Simulation summary

formula  space group  experiment  theory  remark  result
orthorhombic AuCd  Pnma, orthorhombic  AuCd (Pm-3m): volume = 18.30 Å³/atom (diffraction)  GGA-PBEsol  doubtful  volume 18.2 Å³ per atom
KVO2  P4/mmm  -  SCAN  -  net magnetic moment 0.50 μB per atom